BaAg2S2 (P-3m1)
functional: PBE
mean atomic volume: 24.6 Å³/atom
expt.: volume 23.97 Å³/atom (diffraction)

In5GaN6 (P3m1)
functional: r²SCAN
unit-cell parameter a: 3.490 Å
unit-cell edge length c: 16.99 Å

Sc2TaNbN4 (P-6m2), (11-20)-oriented surface, 6.2 Å slab
functional: PET-OMat-S (machine-learned potential)
E_surf: 2.52 J m-2

theta-aluminum oxide, (001)-oriented surface, 5.5 Å slab
functional: MACE-MPA-0 (machine-learned potential)
E_surf: 0.88 J m-2
expt.: Al2O3 (phase not stated): mean surface energy 0.905 J/m² (polycrystal)